First-principles data

## Cs2O (cesium oxide) (R-3m), (11-20) facet, 4.3 Å film
PET-OMAD-S (machine-learned potential) results
E_surf: 0.1 J m⁻²

## GeSi2N4 (I-42d), B-on-Ge substitution, 1 in 4
GGA-PBE results
a-axis lattice constant: 6.506 angstrom
unit-cell edge length c: 6.571 angstrom
doped-site bond distance d_avg, averaged over the 4 nearest neighbours: 1.623 angstrom
relative change in volume per atom: -3.928 %

## ordered Sn1.5Ge0.5C (P3m1), (11-20) facet, 7.5 Å film
GGA-PBEsol results
ionization potential: 4.4 eV

## BAlP2 (R3m), (11-20) surface, 8.8 Å film
PBE+D3 results
electron affinity (EA): 4.6 eV

## GeSiN2O (P21), (001) facet, 19.2 Å film
WC results
calculated E_g^dir: 3.062 eV

## B1 HfC, (110) facet, 4.9 Å film
GGA-PBE results
work function φ: 3.7 eV
measured: HfC (Fm-3m): work function 3.4 eV

## rock salt ZnS (Fm-3m)
r²SCAN results
atomic volume: 16 Å³/atom
measured: ZnS (8-layer polytype, P63mc): volume 19.71 Å³/atom (diffraction)

## FeCoPtNi9 intermetallic (P3m1)
PET-OMat-S (machine-learned potential) results
atomic volume: 11 Å³/atom